First-principles data

Calculations on tetragonal In3IrAu2 (P4/mmm) with hybrid DFT (HSE06) yield a DOS near EF (about ±0.2 eV) of 0.324 states/eV per atom, a C11 of 115.3 GPa, a C12 of 130.2 GPa, a C13 of 103.4 GPa, a C33 of 129.5 GPa and a C44 of -18.03 GPa.
Calculations on tetragonal Ag2CuSnS4 (I-4) with DFT-PBEsol yield a DOS near EF (about ±0.2 eV) of 0.591 states/eV per atom, a Voigt–Reuss–Hill shear modulus of 16.86 GPa, a polycrystalline Young's modulus (Hill) of 46.90 GPa, a C11 of 84.57 GPa, a C12 of 67.54 GPa and a C13 of 64.52 GPa.
With DFT-PBEsol, we obtain for hcp Li (P63/mmc) a DOS near EF (about ±0.2 eV) of 0.491 states/eV per atom, an average Fermi velocity of 7.623 10⁵ m/s, a Voigt–Reuss–Hill shear modulus of 4.73 GPa, a polycrystalline Young's modulus (Hill) of 12.72 GPa, a C11 of 21.19 GPa and a C12 of 15.50 GPa. Measurements on Li (Im-3m) find a shear modulus of 2.83 GPa (acoustic pulse-echo). Measurements on Li (bcc, Im-3m) find a Young's modulus of 11 GPa (298 K).
With HSEsol, we obtain for monoclinic WMoSiGe3 (Cm) (uniaxial [100] strain of -1%) a DOS near EF (about ±0.2 eV) of 0.065 states/eV per atom, a strain-induced change in total energy of 2.061 meV atom⁻¹ and a uniaxial stress (+ tensile, − compressive) of -4.664 GPa.
Calculations on tetragonal Zr3CuZn2 (P4/mmm) with OFR2 yield a DOS near EF (about ±0.2 eV) of 0.834 states/eV per atom.
Calculations on hexagonal Sc2PBi (P63/mmc) (biaxially strained by +1.5% in the (11-20) plane) with DFT (r2SCAN) yield a DOS near EF (about ±0.2 eV) of 0.474 states/eV per atom, a strain-induced change in total energy of 4.070 meV atom⁻¹ and an avg. in-plane stress (+ = tension) of 1.746 GPa.
Calculations on Re2GaC (P63/mmc) with DFT-PBEsol yield a DOS near EF (about ±0.2 eV) of 0.803 states/eV per atom.
Calculations on BaLaNi2Sb2 (P-3m1) with AM05 yield a DOS near EF (about ±0.2 eV) of 0.865 states/eV per atom.